Calculated properties

indium(I) bromide (InBr) in Cmcm | rev-vdW-DF2 | lattice constant a 4.508 Å | lattice constant b 12.34 Å | lattice constant c 4.630 Å | density 5.023 g/cm³ | mean distance to the nearest neighbour 3.034 Å | mean spacing of the layers 6.169 Å [experiment: a = 4.46, b = 12.39, c = 4.73 Å (diffraction, on the paper's own axes), density 4.96 g/cm³ (orthorhombic)]
Al3GaN3P in P3m1, Al_{Ga}^{×} defect, 32-site supercell, all Δμ = 0 relative to the elemental phases | PET-OMAD-S (machine-learned potential) | formation energy -1.64 eV
HfTiS2Se2 in P2/m | optB88-vdW (remark: doubtful) | density of states within about 0.2 eV of the Fermi level 0.130 states/eV per atom
RuNiCo2Si8 in I4/mmm | SCAN (remark: doubtful: it includes the strain energy of another functional's geometry) | formation energy -0.39 eV per atom
magnesia (MgO) | DFT (PBE) | bulk modulus 153 GPa [experiment: bulk modulus 162.2 GPa (periclase, adiabatic, ultrasonic)]
ordered Mg0.2Cd0.4Hg0.4S0.4Te0.6 in Cm | DFT-LDA | mean distance from Cd to its 4 nearest neighbours 2.718 Å | mean distance from Mg to its 4 nearest neighbours 2.548 Å
ordered Mg0.125Hg0.375Zn0.5S in R3m | optB88-vdW | mean electron effective mass 0.10 electron masses
Pb2SSe in P2/m, (110) surface, 3.7 Å film | DFT-LDA | computed band gap 0.38 eV [experiment: bulk PbS0.5Se0.5 (alloy, Fm-3m): band gap 0.33 eV (300 K)]
GaBP2 in P3m1, neutral P-on-Ga antisite, 36-atom cell | DFT (PBEsol) | mean outward shift of the defect site's first shell of neighbours 0.034 Å | largest shift of a host atom 0.178 Å
Sn2HfGeN4 in Cm, V substituting for Ge, 1 in 4 | MACE-MPA-0 (machine-learned potential) | substitution energy -2.07 eV
3C-SiC in F-43m, (110) surface, 4.6 Å film, hydrogen-capped | DFT (PBEsol) | ionization potential 5.16 eV
Nb3Se5S in Cm | PBE+D3(BJ) | volume 20.6 Å³ per atom
2H-PbI2 in P-3m1, neutral Cu interstitial, under -3% of biaxial strain in the (0001) plane, 27-atom cell | rev-vdW-DF2 | computed widest gap near the Fermi level 1.023 eV | computed gap between filled and empty levels 0.000 eV [experiment: undoped PbI2 (2H, P-3m1): band gap 2.55 eV (single crystal, 4.5 K, extrapolated from n = 2, 3 exciton lines, E perpendicular to c, exciton series limit)]
tantalum arsenide (TaAs) in I41md, (100) surface, t_film = 5.2 Å | DFT (PBEsol) | work function 4.74 eV
wurtzite aluminum arsenide in P63mc, As_{i}^{×} defect, 36-site supercell | DFT (PBEsol) | largest shift of a host atom 1.403 Å
Ni, (110) film, about 9 Å thick, with Pt for the outermost Ni | DFT (PBE) | work function 5.28 eV
Al2CS (11-20) in P3m1, t_film = 5.2 Å | DFT (PBE) | electron affinity 3.71 eV
AgCuO in P4322, (100) surface, 8.8 Å film | DFT (PBEsol) | surface energy 0.79 J/m²
Cu3Au-type CdPt3 (111), t_film = 6.9 Å | DFT (PBEsol) | density of states within about 0.2 eV of the Fermi level 0.995 states/eV per atom
GaAl2Sb3 in P3m1, (11-20) surface, 8.7 Å film | r²SCAN+rVV10 | ionization potential 4.99 eV
NiCoSi4 in Pmmn, Ru_{Co} defect, on 1 of 4 sublattice sites | PET-OMat-S (machine-learned potential) | substitution energy 0.60 eV
β-germanium(IV) nitride (0001) in P63/m, t_film = 4.7 Å | DFT (PBE) | ionization potential 6.11 eV
SnNiSb2 in R3m, Fe_{Ni} defect, on 1 of 7 sublattice sites | PET-OMat-S (machine-learned potential) | substitution energy 0.89 eV
L10 PdPt in P4/mmm, (101) surface, 13.5 Å film | DFT-LDA | work function 5.81 eV
Ti3Co2NiSiGe2 in Pm | DFT (PBE) | density 6.691 g/cm³ | mean distance to the nearest neighbour 2.423 Å | lattice constant a 6.123 Å | lattice constant b 3.749 Å | lattice constant c 6.128 Å | β of the conventional cell 119.5 °
CdLi3Na3Br8 in C2/m | PBE+D3(BJ) | mean electron effective mass 0.39 electron masses
L10 AgPd in P4/mmm | DFT (PBE) | longitudinal speed of sound in a polycrystal 4.057 km/s | transverse speed of sound in a polycrystal 1.903 km/s | elastic Debye temperature 250.8 K
ordered W0.6Mo0.4, (100)-oriented film, roughly 13 Å in thickness, corresponding to a {211} face of the cubic parent | PBE+SOC | density of states within about 0.2 eV of the Fermi level 0.731 states/eV per atom
Ga3In3PAs5 in P3m1 | PW91 | computed gap between filled and empty levels 0.000 eV
SnSb2S2Te2 in R3m, freestanding sheet, 2-layer-thick film | optB88-vdW | cleavage energy 0.42 J/m²
MnTiSr2O6 in Fm-3m | PBE+U (remark: not the ground state) | largest spin moment on one atom 2.712 μB
ordered Cd0.2Hg0.8S (100) in Imm2, t_film = 8.3 Å | DFT-LDA | electron affinity 5.07 eV